* PbGa₂ZrO₆ in No. 155: MACE-MPA-0 (machine-learned potential) volume 11.8 Å³ per atom
* Sb2B3N5 in R3m: PET-OMAD-S (machine-learned potential) volume 9.8 Å³ per atom
* Cu₂Ni₃Sn₂ in No. 8, biaxial ε∥ = +2.4%, (100) plane: DFT-PBE volume 15.5 Å³ per atom
* TiNb₂MoN₄ in No. 156, biaxial ε∥ = -1%, (112̄0) plane: DFT-PBEsol volume 10.1 Å³ per atom
* InGa₃N₃Sb in No. 156, biaxial ε∥ = -0.8%, (0001) plane: rVV10 volume 16.4 Å³ per atom
* rock salt AlSb: DFT (r2SCAN) volume 23.5 Å³ per atom; vs expt.: AlSb (F-43m): volume 28.86 Å³/atom (diffraction)
* In₂Ga₄As₅Sb in No. 156, under uniaxial strain of -1% in the [112̄0] direction: DFT (r2SCAN) volume 25.5 Å³ per atom
* Zr3GeO8 in I-42m, +1.6% biaxial strain in the (001) plane: DFT (LDA) volume 10.8 Å³ per atom; vs expt.: unstrained Zr3GeO8 (I-42m): volume 10.91 Å³/atom (diffraction)
* Ge₂Sb₂Te₅ in No. 8, under uniaxial strain of +2% in the [001] direction: MACE-MPA-0 (machine-learned potential) volume 32.8 Å³ per atom
* CSi₃ in No. 115: RPBE volume 15.2 Å³ per atom
* Cd₃BiPAs₂ in No. 187: DFT (r2SCAN) volume 30.4 Å³ per atom
* NaLiO₈Cl₂ in No. 38, biaxial ε∥ = +2.4%, (100) plane: DFT-PBE volume 14.2 Å³ per atom
* Li₄SrN₂ in No. 141, biaxial ε∥ = -1%, (001) plane: PET-MAD-S 1.6+D3(BJ) (machine-learned potential) volume 13.3 Å³ per atom
* D022-TiGa3 in I4/mmm: DFT-PBEsol volume 15.2 Å³ per atom; vs expt.: volume 15.67 Å³/atom (diffraction)
* HfZr₅N₆ in No. 187, biaxial ε∥ = +1.2%, (101̄0) plane: DFT-PBEsol volume 11.9 Å³ per atom
* GeSnMgO₃ in No. 25, at 12 GPa: DFT-PBEsol volume 11.9 Å³ per atom
* RuGe in No. 194, relaxed from the NiAs structure type: PET-OMat-S (machine-learned potential) volume 15.6 Å³ per atom
* Si-II: DFT-PBEsol volume 15.1 Å³ per atom; vs expt.: Si (Fd-3m): volume 20.02 Å³/atom (diffraction)
* ScTaC₂ in No. 227: PET-OMAD-S (machine-learned potential) volume 11.4 Å³ per atom
* La2Lu2N3F3 in Pm, +1% biaxial strain in the (001) plane: DFT-PBEsol volume 15.6 Å³ per atom
* TaMoP₂Cl₂ in No. 187, at 2 GPa: vdW-DF volume 18.9 Å³ per atom
* In₂Ga₂AlP₅ in No. 160, at 1 GPa: GFN1-xTB (tight binding) volume 23.2 Å³ per atom
* WNb₃S₇Se in No. 156, at 3 GPa: PBE+D3(BJ) volume 17.8 Å³ per atom
* BaCaTiO4 in I4mm: rigid-ion Morse (force field) volume 14.0 Å³ per atom